Computed values

| Crystal | Space group | Case | Method | Remark | Result | experimental value |
|---|---|---|---|---|---|---|
| WTiO5 | Pmc2_1 | - | PET-OMat-S (machine-learned potential) | - | polycrystalline shear modulus in the Voigt-Reuss-Hill approximation 11.37 GPa; isotropic Young's modulus in the Voigt–Reuss–Hill (VRH) scheme 28.71 GPa; νH 0.263; longitudinal acoustic velocity (polycrystalline average) 2.832 km s⁻¹; transverse sound velocity vt of the polycrystalline aggregate 1.607 km s⁻¹; elastic Debye temperature θD 207.7 K | - |
| L10 FeNi | P4/mmm | Cmmm starting structure | EAM (force field) | - | volume per atom 10.3 Å3/atom | volume 11.49 Å³/atom (diffraction) |
| Cu3AsS4 | P-43m | - | DFT (r2SCAN) | - | density 3.612 g cm⁻³; avg. NN distance rNN 2.264 Å; a-axis lattice constant 5.657 Å; mean distance d_avg of the 4 nearest atoms from the As site 2.197 Å | Cu3AsS4 (enargite, Pmn21): density 4.5 g/cm³ (specific gravity) |
| CoAuZn3 | P3m1 | - | MACE-MPA-0 (machine-learned potential) | - | polycrystalline shear modulus in the Voigt-Reuss-Hill approximation 34.43 GPa; isotropic Young's modulus in the Voigt–Reuss–Hill (VRH) scheme 92.22 GPa; C11 140.4 GPa; C12 77.67 GPa; C13 61.25 GPa; C33 181.3 GPa | - |
| inverse spinel Ga2MgO4 | Imma | - | PBEsol+D3 | doubtful: it includes the strain energy of another functional's geometry | energy relative to the Fd-3m phase 10.97 meV atom⁻¹ | - |
| rock-salt CaTe | Fm-3m | at 0.5 GPa | PW91 | without LO-TO splitting | highest optical phonon frequency at Γ 155 1/cm | - |
| Nb2WMoSe8 | Pmm2 | -1.5% uniaxial strain along [001] | r2SCAN+D3(BJ) | doubtful: the average over energy may be far from the value at the Fermi level itself, and can even change the other way | electronic DOS in a window of about ±0.4 eV centered on the Fermi energy 0.433 states/eV per atom | - |
| GaAl2PAs2 | Cm | -2.25% biaxial strain in the (001) plane | hybrid DFT (HSE06) | - | calculated energy gap 1.86 eV | - |
| Rb2AgMnF6 | Fm-3m | +1.6% uniaxial strain along [111] | optB86b-vdW | - | electronic DOS in a window of about ±0.2 eV centered on the Fermi energy 0.221 states/eV per atom; degree of spin polarisation around EF 100 %; largest local magnetic moment (spin contribution) 3.717 Bohr magnetons | - |
| Al4P2BiSb | Pmm2 | +2.4% uniaxial strain along [010], other dimensions held | PBE+D3(BJ) | - | calculated Eg (direct) 0.147 eV | - |
| Nb2ZrN3 | Immm | (100) plane strained biaxially by -2.4% | DFT (r2SCAN) | - | electronic DOS in a window of about ±0.2 eV centered on the Fermi energy 0.379 states/eV per atom | - |
| TaTi3Si2Ge2 | Pmmm | +4.5% uniaxial strain along [010] | MACE-MPA-0 (machine-learned potential) | - | strain energy per atom 14.21 meV atom⁻¹; stress along the uniaxial loading direction (positive for tension) 6.738 GPa | - |
| Zr2SrBaO6 | Amm2 | +4.5% shear, axes [010] and [001] | rigid-ion Morse (force field) | doubtful | strain energy per atom 14.31 meV atom⁻¹; shear component of the stress tensor 7.023 GPa | - |
| SnTiZn2O6 | R3 | - | r2SCAN0 | - | calculated energy gap 5.47 eV | - |
| In2PAs | P-4m2 | +4.5% shear, axes [001] and [100] | DFT-PBEsol | - | frequency of the lowest Γ-point optical mode (negative values denote imaginary frequencies) 55.57 1/cm | - |
| TiCs4GeCl12 | R-3m | - | DFT-PBE | - | polycrystalline shear modulus in the Voigt-Reuss-Hill approximation 4.35 GPa; isotropic Young's modulus in the Voigt–Reuss–Hill (VRH) scheme 11.18 GPa; C11 14.88 GPa; C12 5.81 GPa; C13 5.30 GPa | - |
| GeSiCSn | P3m1 | - | PET-MAD-S 1.6 (machine-learned potential) | - | formation energy 0.38 eV/atom | - |
| Mn2BiYO7 | Imma | - | PBE+U | - | volume per atom 11.9 Å3/atom | - |
| AuLiB2C2 | P-3m1 | - | DFT-PBE | - | electronic DOS in a window of about ±0.2 eV centered on the Fermi energy 0.270 states/eV per atom | - |
| GeSi3O8 | C2 | -2.4% uniaxial strain along [100] | DFT (r2SCAN) | - | calculated energy gap 5.33 eV | - |
| Co4Fe | I4/mmm | +2% uniaxial strain parallel to [100] | DFT-PBEsol | - | lattice constant c 17.30 Å; density 9.107 g cm⁻³; avg. NN distance rNN 2.425 Å; distance from cobalt to the closest atom in its first coordination shell 2.417 Å; longest Co–neighbour distance in the first coordination sphere 2.507 Å; avg. transverse strain εT -0.570 % | - |
| Ti2TaVSi4 | Pmmm | -1.5% uniaxial strain along [010] | DFT-PBEsol | - | electronic DOS in a window of about ±0.2 eV centered on the Fermi energy 0.560 states/eV per atom; strain energy per atom 1.664 meV atom⁻¹; stress along the uniaxial loading direction (positive for tension) -2.519 GPa | - |
| Hf3Sn4GeN8 | Pm | (100) plane strained biaxially by +1% | PET-OMat-S (machine-learned potential) | - | volume per atom 16.8 Å3/atom | - |
| Ta2YLaO8 | P2 | +1.5% shear, axes [010] and [100] | DFT-PBE | - | electron effective mass m* 1.83 m_0 | - |